Simulation summary

trigonal Sr₃Au₂Mg₂P₄ (space group P3̄m1, No. 164) / PET-OMAD-S (machine-learned potential) / elastic constant C44: 38.41 GPa / Poisson's ratio (Hill average): 0.234 / longitudinal speed of sound in a polycrystal: 4.542 km/s / transverse speed of sound in a polycrystal: 2.675 km/s / elastic Debye temperature: 312.2 K
FePdPt2 (space group P4/mmm) / EAM (force field) / elastic constant C44: 100.4 GPa / Poisson's ratio (Hill average): 0.370 / longitudinal speed of sound in a polycrystal: 4.657 km/s / transverse speed of sound in a polycrystal: 2.114 km/s / elastic Debye temperature: 295.3 K
tetragonal NbVC (space group I4̄2d, No. 122) / PET-MAD-S 1.6 (machine-learned potential) / elastic constant C44: 102.2 GPa / Poisson's ratio (Hill average): 0.321 / longitudinal speed of sound in a polycrystal: 7.475 km/s / transverse speed of sound in a polycrystal: 3.840 km/s / elastic Debye temperature: 549.1 K
cubic NiCuIn (space group F4̄3m, No. 216) / HSE / elastic constant C44: 9.11 GPa / Poisson's ratio (Hill average): 0.446 / longitudinal speed of sound in a polycrystal: 3.723 km/s / transverse speed of sound in a polycrystal: 1.165 km/s / elastic Debye temperature: 154.7 K
tetragonal Au₂CuSbSe₄ (space group I4̄2m, No. 121) / PET-MAD-S 1.6 (machine-learned potential) / elastic constant C44: 10.87 GPa / highest zone-centre vibration of the computed cell: 187.6 cm⁻¹ / Poisson's ratio (Hill average): 0.431 / longitudinal speed of sound in a polycrystal: 3.174 km/s / transverse speed of sound in a polycrystal: 1.101 km/s / elastic Debye temperature: 126.8 K
rhombohedral CdAt₂ (space group R3̄m, No. 166) / PET-MAD-S 1.6+D3(BJ) (machine-learned potential) / elastic constant C44: 8.78 GPa / Poisson's ratio (Hill average): 0.284
tetragonal SrZn₂AlSi (space group I4mm, No. 107) / PET-OMat-S (machine-learned potential) / elastic constant C44: 46.53 GPa / Poisson's ratio (Hill average): 0.201 / longitudinal speed of sound in a polycrystal: 4.910 km/s / transverse speed of sound in a polycrystal: 3.005 km/s / elastic Debye temperature: 362.1 K
tetragonal HfTeH₂ (space group I4mm, No. 107) / PET-OMat-S (machine-learned potential) / elastic constant C44: 53.67 GPa / Poisson's ratio (Hill average): 0.208 / longitudinal speed of sound in a polycrystal: 4.288 km/s / transverse speed of sound in a polycrystal: 2.603 km/s / elastic Debye temperature: 347.4 K
rhombohedral GaAl₃AsSb₃ (space group R3m, No. 160) / PET-OMat-S+D3(BJ) (machine-learned potential) / elastic constant C44: 26.61 GPa / Poisson's ratio (Hill average): 0.274 / Vickers hardness (empirical estimate): 4.544 GPa / longitudinal speed of sound in a polycrystal: 4.648 km/s / transverse speed of sound in a polycrystal: 2.593 km/s / elastic Debye temperature: 285.1 K
tetragonal BaCo₂Si₂ (space group I4/mmm, No. 139) / SevenNet-l3i5 (machine-learned potential) / elastic constant C44: 35.97 GPa / Poisson's ratio (Hill average): 0.294 / longitudinal speed of sound in a polycrystal: 4.576 km/s / transverse speed of sound in a polycrystal: 2.473 km/s / elastic Debye temperature: 308.5 K
KNaCa2Br6 (space group R3) / MACE-MPA-0+D3(BJ) (machine-learned potential) / elastic constant C44: 10.78 GPa / Poisson's ratio (Hill average): 0.328 / longitudinal speed of sound in a polycrystal: 3.236 km/s / transverse speed of sound in a polycrystal: 1.637 km/s / elastic Debye temperature: 171.0 K
rhombohedral BaCuZnSn (space group R3m, No. 160) / SevenNet-0 (machine-learned potential) / elastic constant C44: 12.60 GPa / Poisson's ratio (Hill average): 0.396 / longitudinal speed of sound in a polycrystal: 3.018 km/s / transverse speed of sound in a polycrystal: 1.254 km/s / elastic Debye temperature: 142.3 K
BaMg2Cu2 (space group I4/mmm) / PET-MAD-S 1.6 (machine-learned potential) / elastic constant C44: 19.10 GPa / Poisson's ratio (Hill average): 0.343 / longitudinal speed of sound in a polycrystal: 3.649 km/s / transverse speed of sound in a polycrystal: 1.783 km/s / elastic Debye temperature: 208.3 K
tetragonal In₂Pd₃Zn (space group P4/mmm, No. 123) / SevenNet-0 (machine-learned potential) / elastic constant C44: 31.66 GPa / Poisson's ratio (Hill average): 0.436
tetragonal PdAl₂Se₄ (space group P4̄2m, No. 111) / PET-OMAD-S (machine-learned potential) / elastic constant C44: 13.39 GPa / Poisson's ratio (Hill average): 0.357
tetragonal HfTiCN (space group I4₁md, No. 109) / PET-MAD-S 1.6 (machine-learned potential) / elastic constant C44: 140.0 GPa / Poisson's ratio (Hill average): 0.205 / longitudinal speed of sound in a polycrystal: 6.904 km/s / transverse speed of sound in a polycrystal: 4.206 km/s / elastic Debye temperature: 621.4 K; vs experiment: HfTiCN (alloy, Fm-3m): Poisson's ratio = 0.21 (sound velocity)
hexagonal Zr₆Ge₂Al (space group P6̄2m, No. 189) / PET-OMAD-S (machine-learned potential) / elastic constant C44: 55.69 GPa / Poisson's ratio (Hill average): 0.324 / longitudinal speed of sound in a polycrystal: 4.989 km/s / transverse speed of sound in a polycrystal: 2.544 km/s / elastic Debye temperature: 312.3 K
tetragonal LaIrAsO (space group P4/nmm, No. 129) / MACE-MPA-0 (machine-learned potential) / elastic constant C44: 45.09 GPa / Poisson's ratio (Hill average): 0.301 / longitudinal speed of sound in a polycrystal: 4.401 km/s / transverse speed of sound in a polycrystal: 2.349 km/s / elastic Debye temperature: 298.1 K
tetragonal MgAgCu₂ (space group P4/mmm, No. 123) / PET-OMat-S (machine-learned potential) / elastic constant C44: 56.17 GPa / Poisson's ratio (Hill average): 0.335 / longitudinal speed of sound in a polycrystal: 4.380 km/s / transverse speed of sound in a polycrystal: 2.181 km/s / elastic Debye temperature: 296.2 K
hexagonal LiBa₂CuBi₂ (space group P6̄m2, No. 187) / GGA-PBEsol / elastic constant C44: 26.55 GPa / Poisson's ratio (Hill average): 0.217 / longitudinal speed of sound in a polycrystal: 3.189 km/s / transverse speed of sound in a polycrystal: 1.917 km/s / elastic Debye temperature: 201.6 K
rhombohedral VMo₄ (space group R3̄m, No. 166) / PET-OMAD-S (machine-learned potential) / elastic constant C44: 105.3 GPa / Poisson's ratio (Hill average): 0.342 / longitudinal speed of sound in a polycrystal: 6.080 km/s / transverse speed of sound in a polycrystal: 2.979 km/s / elastic Debye temperature: 405.3 K
tetragonal Sc₂RuNi (space group P4/mmm, No. 123) / GGA-PBEsol / elastic constant C44: 53.97 GPa / Drude plasma energy (mean over directions): 4.284 eV / Drude plasma energy (in the basal plane): 3.845 eV / Drude plasma energy (along c): 5.050 eV / resistivity times mean free path, ρλ (mean over directions): 16.04 10⁻¹⁶ Ω m² / resistivity times mean free path, ρλ (in the basal plane): 18.43 10⁻¹⁶ Ω m²
rhombohedral CdMg₂S₂Se (space group R3m, No. 160) / PET-OMAD-S (machine-learned potential) / elastic constant C44: 14.43 GPa / Poisson's ratio (Hill average): 0.364 / longitudinal speed of sound in a polycrystal: 4.646 km/s / transverse speed of sound in a polycrystal: 2.149 km/s / elastic Debye temperature: 248.5 K
SrPd2Al3 (space group P6/mmm) / SevenNet-l3i5 (machine-learned potential) / elastic constant C44: 34.37 GPa / Poisson's ratio (Hill average): 0.351 / longitudinal speed of sound in a polycrystal: 4.694 km/s / transverse speed of sound in a polycrystal: 2.248 km/s / elastic Debye temperature: 280.2 K